Calculated properties

With PET-MAD-S 1.6+D3(BJ) (machine-learned potential), we obtain for Bi$_4$Sb$_2$S$_3$ (P$\bar{3}$m1) an elastic stiffness coefficient c$_{44}$ of 30.05 GPa and a Poisson's ratio from the Hill-averaged bulk and shear moduli of 0.294. With HSE06, we obtain for C15 V$_2$Ta (Fd$\bar{3}$m) (biaxially strained by +0.8% in the (111) plane) a lowest zone-center optical phonon frequency (negative if imaginary) of 91.88 cm⁻¹. Calculations on zirconium(IV) selenide (ZrSe$_2$) (R$\bar{3}$m) with HSE06+D3 yield a theoretical band-gap energy of 0.94 eV. Experiment gives ZrSe2 (P-3m1) a band gap of 1.18 eV. Calculations on Mg3AuAg2 (P4/mmm) with AM05 yield a mean atomic volume of 17.6 Å³ per atom. Calculations on ordered Mg$_{0.75}$Cd$_{0.25}$O (P$\bar{6}$m2) with SevenNet-l3i5 (machine-learned potential) yield a bulk modulus B$_0$ of 121 GPa. Calculations on Y$_3$GeTeSe (C2) with r²SCAN yield a theoretical density of 5.713 g cm⁻³, an average nearest-neighbor distance of 2.898 angstrom, an average distance from Te to its 6 nearest neighbors of 3.069 angstrom and an average distance from Se to its 6 nearest neighbors of 2.987 angstrom. Calculations on moncheite (platinum ditelluride) (-0.5% axial strain in the [11$\bar{2}$0] direction) with r2SCAN-L yield a mean atomic volume of 26.5 Å³ per atom. Experiment gives unstrained PtTe2 (P-3m1) a volume of 24.43 Å³/atom (diffraction). With HSE06, we obtain for yttrium dicarbide (YC$_2$) (P6/mmm) a density of electronic states g(E) within roughly 0.2 eV on either side of the Fermi level of 0.306 states/eV per atom and an average electron speed at the Fermi level of 7.915 10⁵ m/s.